Simulation summary

Calculations on Li2BaP2 in Fmmm with HSE06 hybrid DFT yield a volume per atom of 19.7 Å³/atom.
Calculations on a free-standing 2D crystal of CuGeO3 in C2/m (1 layer thick) with EV93 (remark: not the ground state) yield a maximum local spin moment of 0.632 μ_B.
With SevenNet-l3i5 (machine-learned potential), we obtain for rhombohedral BaTiO3 a bulk modulus of 95 GPa. In the lab, it shows a bulk modulus of 124 GPa (rhombohedral perovskite, 175 K, high-pressure neutron powder diffraction).
With r2SCAN meta-GGA, we obtain for a (1 1 0)-oriented surface of PdAuIn2 in Fm-3m (7.0 Å slab) a nearest-neighbor distance averaged over all atoms of 2.858 Å, a z_max − z_min of the slab's atomic positions of 5.049 Å and a shortest interatomic distance of 2.786 Å.
With DFT (PBEsol), we obtain for a neutral vacant Co site (Va_Co) in Mo2CoNi in P4/mmm (calculated in a cell of 32 atoms) an electronic density of states near the Fermi level (within about 0.4 eV) of 0.890 states/eV per atom, a near-E_F spin polarization of 0.91 %, a total magnetization of the cell of 0.378 μ_B and a maximum local spin moment of 0.132 μ_B.
With HSE06 hybrid DFT, we obtain for Y2ZnGe in C2/m an electronic density of states near the Fermi level (within about 0.4 eV) of 0.406 states/eV per atom.
Calculations on In2Al3GaP3As3 in P1 with PET-OMAD-S+D3(BJ) (machine-learned potential) yield an E_mix (ref. In2Ga4P3As3 and In2Al4P3As3, both P1) of 4.172 meV atom⁻¹.
Calculations on Ti5In2Sn in I4/mmm with SevenNet-0 (machine-learned potential) yield a bulk modulus of 98 GPa.
Calculations on the (100) surface of ErV2Ga4 in I4/mmm (9.8 Å film) with DFT (PBEsol) yield a net magnetic moment μ of 0.38 μB/atom.
With DFT (PBEsol), we obtain for neutral Ag on the Al site (Ag_Al) (site 2 of 3) in Ti2AgAl3 in Amm2 (calculated in a cell of 36 atoms) an electronic density of states near the Fermi level (within about 0.4 eV) of 0.661 states/eV per atom, a near-E_F spin polarization of -1.39 %, a total magnetization of the cell of 1.961 μ_B and a maximum local spin moment of 0.284 μ_B.
Calculations on a Sb dopant on a Hg site (Sb_Hg) (site 3 of 3) in MgCd4Hg3S8 in P3m1 (1 in every 9 substituted) with r2SCAN meta-GGA yield a lattice constant a of 4.170 Å, a c of 27.16 Å, a mean dopant-site bond length (CN = 4) of 2.740 Å and a ΔV/V (per-atom volumes) of 1.028 %.
Calculations on S substituting for P in Be2GeSiP4 in I-4 (1 in 16) with PET-OMat-S (machine-learned potential) yield a ΔE_sub of 0.08 eV.